Computed values

compound & space group & functional & result & experiment \\
\hline
monoclinic ZnPdScO$_4$ & C2/c, No. 15 & hybrid DFT (HSE06) & computed least direct gap 2.16 eV & - \\
C9H9NO3 & P-1 & hybrid DFT (HSE06) & computed least direct gap 2.53 eV; computed band gap with spin-orbit coupling 2.50 eV & - \\
trigonal LiPbUCl$_6$ & P-31c, No. 163 & hybrid DFT (HSE06) & computed least direct gap 2.59 eV & - \\
trigonal NiGaIO$_6$ & P-31c, No. 163 & hybrid DFT (HSE06) & computed least direct gap 4.02 eV; computed band gap with spin-orbit coupling 3.61 eV & - \\
orthorhombic CrN & Immm, No. 71 & hybrid DFT (HSE06) & computed least direct gap 1.87 eV & - \\
tetragonal Li$_2$RaP$_2$ & I4/mmm, No. 139 & hybrid DFT (HSE06) & computed least direct gap 0.97 eV; computed band gap with spin-orbit coupling 0.91 eV; computed least direct gap with spin-orbit coupling 0.95 eV & - \\
orthorhombic Yb$_2$HfH$_8$ & Imm2, No. 44 & hybrid DFT (HSE06) & computed least direct gap 1.49 eV; computed band gap with spin-orbit coupling 0.80 eV; computed least direct gap with spin-orbit coupling 1.01 eV & - \\
monoclinic Ba$_3$SnP$_3$ & P2$_1$/c, No. 14 & hybrid DFT (HSE06) & computed least direct gap 1.39 eV; computed band gap with spin-orbit coupling 1.38 eV; computed least direct gap with spin-orbit coupling 1.39 eV & - \\
BaNbF6 & C2/m & hybrid DFT (HSE06) & computed least direct gap 2.29 eV & - \\
In3HfF9 & Cc & hybrid DFT (HSE06) & computed least direct gap 3.19 eV; computed band gap with spin-orbit coupling 2.99 eV; computed least direct gap with spin-orbit coupling 3.17 eV & - \\
trigonal BaFeCd$_2$H$_8$ & P-3m1, No. 164 & hybrid DFT (HSE06) & computed least direct gap 3.11 eV; computed band gap with spin-orbit coupling 3.08 eV & - \\
orthorhombic Ba$_2$LuInSe$_5$ & Cmc2$_1$, No. 36 & r²SCAN+rVV10 & computed least direct gap 1.62 eV & - \\
rhombohedral Na$_3$Li$_3$ZnF$_8$ & R-3m, No. 166 & hybrid DFT (HSE06) & computed least direct gap 7.91 eV; computed band gap with spin-orbit coupling 7.90 eV & - \\
monoclinic Ag$_2$PdF$_5$ & C2/c, No. 15 & hybrid DFT (HSE06) & computed least direct gap 2.76 eV & - \\
tetragonal C$_6$H$_5$F & P4$_3$2$_1$2, No. 96 & hybrid DFT (HSE06) & computed least direct gap 5.39 eV; computed band gap with spin-orbit coupling 5.36 eV & - \\
NaAuC2 & P4/mmm & hybrid DFT (HSE06) & computed least direct gap 2.07 eV; computed band gap with spin-orbit coupling 1.70 eV; computed least direct gap with spin-orbit coupling 1.96 eV & - \\
tetragonal K$_3$CuO$_2$ & P4$_1$2$_1$2, No. 92 & hybrid DFT (HSE06) & computed least direct gap 3.26 eV; computed band gap with spin-orbit coupling 3.24 eV & - \\
tetragonal BaMnFeP$_2$ & I-4m2, No. 119 & hybrid DFT (HSE06) & computed least direct gap 0.60 eV & - \\
triclinic C$_{24}$H$_{26}$N$_4$Ni$_2$O$_{16}$ & P-1, No. 2 & r²SCAN+rVV10 & computed least direct gap 2.11 eV & - \\
YNpGe2O8 & I-4m2 & hybrid DFT (HSE06) & computed least direct gap 2.58 eV & - \\
Ca3SiO & Pm-3m & GW (G0W0@HSE06) & computed least direct gap 0.82 eV; quasiparticle weight at valence top 0.73; quasiparticle weight at conduction bottom 0.74 & Ca3SiO (Pnma): band gap 0.87 eV (powder, diffuse reflectance) \\
cubic Cu$_6$FeO$_8$ & Fm-3m, No. 225 & hybrid DFT (HSE06) & computed least direct gap 0.91 eV & - \\
tetragonal Cs$_2$CdSnSe$_4$ & I-42m, No. 121 & hybrid DFT (HSE06) & computed least direct gap 2.68 eV; computed band gap with spin-orbit coupling 2.52 eV; computed least direct gap with spin-orbit coupling 2.52 eV & - \\
monoclinic YBr$_2$Cl & C2/m, No. 12 & hybrid DFT (HSE06) & computed least direct gap 5.04 eV; computed band gap with spin-orbit coupling 4.95 eV & - \\